DFT results

At the DD-r2SCANH with spin-orbit coupling level, GaAl₃N₄ (No. 8) shows a calculated band gap of 5.78 eV. Experiment gives Al0.75Ga0.25N (alloy, wurtzite, P63mc) a band gap of 5.25 eV (film, 300 K, deep-UV photoluminescence).

At the HSE06 level, mercury chromite (No. 227) shows a calculated band gap of 2.40 eV.

According to G0W0 with spin-orbit coupling, Ga₂AlN₃ (No. 36) has a calculated band gap of 4.39 eV. Measurements on Ga2AlN3 (alloy, P63mc) find a band gap of 4.09 eV (film, photoluminescence peak).

At the r2SCAN level, YNiSi₃ (No. 65) shows a calculated band gap of 0.00 eV. Experimentally, YNiSi3 (Cmmm) has a band gap of 0 eV (a metal, no gap).

At the HSE06 level, BiSbTe (No. 62) (remark: without spin-orbit coupling) shows a calculated band gap of 0.26 eV.

According to HSE06, Mg₅CdS₆ (No. 12) has a calculated band gap of 3.06 eV.

According to G0W0 with spin-orbit coupling, Mg₃CdSe₄ (No. 215) has a calculated band gap of 3.62 eV.

At the HSE06+D3 level, SnSe2 (Fdd2) shows a calculated band gap of 2.44 eV. In experiments on SnSe2 (P-3m1), the band gap is 1.02 eV.